First-principles data

| Formula | Space group | Case | Method | Remark | Result | observed |
|---|---|---|---|---|---|---|
| TaWRu6 | P4/mmm | - | DFT-PBEsol | - | bulk modulus B0 321 GPa | - |
| YTlSe3 | R3m | - | SCAN0 | - | computed Eg (direct) 1.803 eV | - |
| CsRbCaCl4 | I4mm | (001)-plane biaxial strain: +2.4% | DFT-r2SCAN | without LO-TO splitting | highest optical phonon frequency at Γ 250 1/cm | - |
| Be2CdZn2S5 | R3m | (11-20)-plane biaxial strain: +2% | DFT-PBEsol | - | computed Eg (direct) 1.815 eV | - |
| zinc-blende Si0.5Ge0.5 | - | +1.5% [110] uniaxial strain | DFT-PBEsol | - | V/N 21.4 Å³ per atom | - |
| VSeBr | P2_1/m | at a pressure of 6 GPa | HSE06+D3 | - | V/N 20.2 Å³ per atom | - |
| BaAuIn | P-6m2 | - | DFT-PBEsol | - | DOS near EF (about ±0.2 eV) 0.625 states/eV per atom; mean Fermi velocity ⟨vF⟩ 5.520 10⁵ m/s; G_VRH 14.05 GPa; VRH Young's modulus 37.91 GPa; elastic modulus C11 79.64 GPa; elastic modulus C12 54.61 GPa | - |
| Ta7Pt | I4/mmm | - | DFT-r2SCAN | - | DOS near EF (about ±0.2 eV) 0.674 states/eV per atom | - |
| cubic perovskite calcium ferrate(IV) | - | - | MS-B86bl | - | DOS near EF (about ±0.2 eV) 0.203 states/eV per atom; spin polarisation near the Fermi level -27.31 %; max. atomic spin moment ms 3.019 μB | CaFeO3 (Pnma): ordered moment = 3.5 μB (for Fe, the larger of two Fe moments, in a spiral model, at 15 K, by neutron diffraction, on a powder) |
| BaPb2SnTe4 | P2/m | - | DFT-PBEsol | - | Debye temperature derived from elastic moduli 177.1 K | - |
| Co2AuIn | P4/mmm | - | DFT-PBEsol | - | computed electronic band gap 0.00 eV | - |
| Ga3BiSeTe5 | Cm | - | HISS | - | computed electronic band gap 0.63 eV | - |
| TaMoCo4 | F-43m | - | DFT-PBEsol | - | lowest ω_opt(Γ) (< 0 if imaginary) -73.03 1/cm | - |
| Zr2MnZn3 | R-3m | - | OFR2 | - | DOS near EF (about ±0.4 eV) 0.721 states/eV per atom; max. atomic spin moment ms 3.019 μB | - |
| ordered Ba0.5Sr2.5SiO5 | Fmm2 | (001)-plane biaxial strain: -2.4% | evGW@r2SCAN | - | computed electronic band gap 6.17 eV | - |
| 8H-silicon carbide | - | (0001)-plane biaxial strain: -0.5% | DFT-r2SCAN | without LO-TO splitting | highest optical phonon frequency at Γ 969 1/cm | unstrained SiC (3-layer polytype, F-43m): highest zone-centre phonon = 795 cm⁻¹ (Raman) |
| TiMo2V | F-43m | - | DFT-PBEsol | - | DOS near EF (about ±0.2 eV) 1.263 states/eV per atom; mean Fermi velocity ⟨vF⟩ 4.442 10⁵ m/s; G_VRH 61.19 GPa; VRH Young's modulus 167.4 GPa; elastic modulus C11 331.0 GPa; elastic modulus C12 152.6 GPa | - |
| cadmium cyanamide (CdCN2) | R-3m | [0001], [11-20] shear strain component = +3% | N12 | - | lowest ω_opt(Γ) (< 0 if imaginary) 176.8 1/cm | - |
| TiPd2 | Immm | - | DFT-r2SCAN | - | λ 0.224; electron mean free path (EMFP) at room temperature 12.38 nm | - |
| HfSnO4 | P2_1/m | - | DFT-PBEsol | - | E_form -2.65 eV per atom | - |
| RhCoP | P4/nmm | - | DFT-r2SCAN | - | computed electronic band gap 0.00 eV | - |
| BaSr2CaO4 | Cmmm | -2.4% biaxial strain in the (001) plane, other dimensions held | DFT-PBEsol | - | strain energy per atom 14.29 meV/atom; mean in-plane stress σ∥ (positive = tensile) -5.980 GPa | - |
| Ag2CdSiTe4 | I-42m | on the lattice of Ag2ZnSiTe4 | DFT-r2SCAN | without LO-TO splitting | highest optical phonon frequency at Γ 372 1/cm | - |
| Cu2NiAl3 | P4/mmm | - | DFT-HSE06 | - | V/N 12.7 Å³ per atom | - |
| BaLuO6I | P312 | (0001)-plane biaxial strain: +1% | DD-r2SCANH+SOC | - | computed electronic band gap 5.88 eV | - |
| Hf4InGaO2 | P-6m2 | - | DFT-HSE06 | - | DOS near EF (about ±0.2 eV) 0.414 states/eV per atom | - |
| ilmenite-type sodium manganese trichloride | - | - | WC | - | max. atomic spin moment ms 4.373 μB | - |
| NaLiS | P4/nmm | - | DFT-HSE06 | - | E_form -1.31 eV per atom | - |
| AlB4N5 | R3m | (0001)-plane biaxial strain: -1% | DFT-r2SCAN | - | (0001) out-of-plane strain 0.206 % | - |
| Cs2MoOF5 | I4mm | -1.2% biaxial strain in the (001) plane | PET-OMat-S+D3(BJ) (machine-learned potential) | - | lowest ω_opt(Γ) (< 0 if imaginary) 51.73 1/cm | - |
| ordered PbS0.75Se0.25 | P4/mmm | - | DFT-PBEsol | - | E_form -0.54 eV per atom | - |
| Rb2NbMnF6 | Fm-3m | - | DFT-HSE06 | - | V/N 16.3 Å³ per atom | - |